Crystal  Symmetry  Case  Functional  Remark  Result  experimental value
MnFePtNi  Cmmm, No. 65  -  LDA (VWN)  -  net magnetization 1.47 μB/atom  -
Zr2TiS6  P-3m1  -  MACE-MPA-0 (machine-learned potential)  -  formation energy per atom -1.21 eV/atom  -
beta-brass (CuZn)  Pm-3m  -  CHGNet 0.3.0 (machine-learned potential)  -  shear modulus (VRH average) 14.78 GPa; isotropic Young's modulus in the Voigt–Reuss–Hill (VRH) scheme 42.19 GPa; C11 102.7 GPa; C12 93.54 GPa; C44 30.65 GPa; Hill-averaged Poisson ratio 0.427  shear modulus = 36.9 GPa (298 K, Hill average of single-crystal elastic constants, ultrasonic), C11 = 129.1 GPa (experiment), C12 = 109.7 GPa (single crystal), C44 = 82.4 GPa (bcc, single crystal, ordered), Poisson's ratio = 0.356 (298 K, adiabatic, Hill average of single-crystal elastic constants, ultrasonic); CuZn (bcc): Young's modulus = 98.067 GPa (polycrystal)
ZrTiMo2Si4  Pmm2, No. 25  -  optB88-vdW  -  formation energy per atom -0.23 eV/atom  -
ordered In0.5Al0.5N  P3m1, No. 156  -  LDA  -  theoretical band gap 1.14 eV  In0.5Al0.5N (alloy, wurtzite, P63mc): optical gap = 2.56 eV (film, sputtered on sapphire, degenerate n-type 10^20-10^21 cm-3, Burstein-Moss shifted)
hexagonal PrH3O3  -  -  LAK  -  net magnetization 0.29 μB/atom  -
ordered WSe1.5Te0.5  P3m1, No. 156  -  GW (G₀W₀@LDA)  doubtful  theoretical band gap 1.03 eV  -
PbZr3O4F6  Fm-3m, No. 225  at p = 12 GPa  r²SCAN  -  lowest q = 0 optical phonon frequency ν_opt (minus sign if imaginary) 71.48 cm-1  -